A 2D sheet of BiSbI₆ (R3) (3-layer) was studied in PBE+D3 (remark: doubtful: the result may have an error that comes from the set-up or the analysis), where its electron effective mass equals 0.37 m_e.
Measurements on bulk Rb2SnCl6 (Fm-3m) find an optical gap of 4.42 eV (powder, diffuse reflectance). the (111) vacancy-ordered double perovskite Rb₂SnCl₆ surface (17.5 Å thick layer) was studied in GGA-PBE, where its calculated smallest direct gap equals 2.615 eV.
Within WC, the (100) HfTiO₄ surface (Pmma) (5.8 Å thick layer) is found to have an electron affinity of 4.42 eV.
InGaSe₂ (P6₃mc) was studied in PBE+D3(BJ), where its bulk modulus equals 29 GPa.
Within GGA-PBE, Hf₄TiSnSiGeO₁₆ (Pmmm) is found to have a density of 7.397 g/cm³, a mean distance to the nearest neighbour of 1.948 Å, a lattice constant a of 6.226 Å, a lattice constant b of 6.651 Å, a lattice constant c of 6.707 Å and a mean distance from Sn to its 6 nearest neighbours of 2.065 Å.
A 2D sheet of Ga₂TeSe (P3̄m1) (1L nanosheet) was studied in PBE+D4, where its hole mass (harmonic mean over directions) equals 0.190 m_e.
Experiment gives GaAs0.75Sb0.25 (alloy, F-43m) a band gap of 1.08 eV (film, 300 K, photoemission). Within B3LYP, Ga4SbAs3 (P-43m) is found to have a calculated band gap of 1.10 eV.
RuCoNiPdSi₈ (R3m) was studied in r²SCAN, where its density of states within about 0.4 eV of the Fermi level equals 0.260 states/eV per atom.